Computed values

Within PBE, NbZr3C4 in R-3m, rhombohedral (+0.5% (0001) biaxial strain) is found to have a volume of 12.7 Å³/atom.
Within rev-vdW-DF2, Sn2ReMoSe8 in P3m1, trigonal is found to have a volume of 22.9 Å³/atom.
zirconium silicate (ZrSiO4) in P2, monoclinic was studied in SevenNet-l3i5+D3(BJ) (machine-learned potential), where its volume equals 15.6 Å³/atom. Experimentally, ZrSiO4 (I41/amd) has a volume of 10.90 Å³/atom (diffraction).
1T-hafnium diselenide in P-3m1, trigonal was studied in PBE+D3(BJ), where its volume equals 24.2 Å³/atom.
Within PBEsol, CoHgOSe in P3m1, trigonal (remark: not the ground state) is found to have a volume of 16.9 Å³/atom.
ordered Mg0.25Cd0.25Zn0.5O in Cm, monoclinic ([010] axis strained uniaxially by +1.5%) was studied in PET-OMat-S (machine-learned potential), where its volume equals 13.5 Å³/atom.
Co3Pt3Al2 in Fmmm (spins alternating (001) planes) was studied in r2SCAN, where its volume equals 13.3 Å³/atom.
6H-silicon carbide was studied in TPSS, where its volume equals 10.4 Å³/atom. Experiment gives it a volume of 10.36 Å³/atom (6-layer polytype, diffraction).